First-principles data

[PET-OMAD-S (machine-learned potential)] Hg4SSe2Te (C2/m) (remark: without LO-TO splitting): top zone-centre optical mode = 176 cm^-1
[PET-OMAD-S (machine-learned potential)] tetragonal AsMg2PRb2 (P4mm, tetragonal) (remark: without LO-TO splitting): top zone-centre optical mode = 309 cm^-1
[DFT-r2SCAN] hexagonal C3NSc5 (P6_3mc, hexagonal), +4.5% [0001]/[1-100] shear strain (remark: without LO-TO splitting): top zone-centre optical mode = 701 cm^-1
[DFT-PBEsol] MgCdHgS3 (P3m1) (remark: without LO-TO splitting): top zone-centre optical mode = 346 cm^-1
[r²SCAN+D3(BJ)-ATM] NaGeCl3 (R3c) (remark: without LO-TO splitting): top zone-centre optical mode = 300 cm^-1
[DFT-r2SCAN] Al3As2Sb (I-4m2), at 4 GPa (remark: without LO-TO splitting): top zone-centre optical mode = 394 cm^-1
[DFT-r2SCAN] trigonal Al2AsIn4Sb5 (P3m1, trigonal), under biaxial strain of -1% in the (0001) plane (remark: without LO-TO splitting): top zone-centre optical mode = 321 cm^-1
[HSE06+D3(BJ)] rhombohedral zirconium sulfide (ZrS2) (R-3m, rhombohedral), under biaxial strain of -0.5% in the (0001) plane (remark: without LO-TO splitting): top zone-centre optical mode = 376 cm^-1; vs expt.: unstrained ZrS2 (P-3m1): highest zone-centre phonon = 335 cm⁻¹ (Raman at room temperature)
[DFT-PBEsol] rhombohedral BaPdZn2 intermetallic (R-3m, rhombohedral) (remark: without LO-TO splitting): top zone-centre optical mode = 186 cm^-1
[DFT-HSE06] orthorhombic titanium gallium silicide (TiGaSi) (Cmcm, orthorhombic), at a pressure of 12 GPa (remark: without LO-TO splitting): top zone-centre optical mode = 447 cm^-1
[DFT-PBEsol] monoclinic InNaSTe (Cc, monoclinic), lattice fixed to that of NaGaSTe (remark: without LO-TO splitting): top zone-centre optical mode = 343 cm^-1
[DFT-PBEsol] Sr2CdO3 (Immm) (remark: without LO-TO splitting): top zone-centre optical mode = 397 cm^-1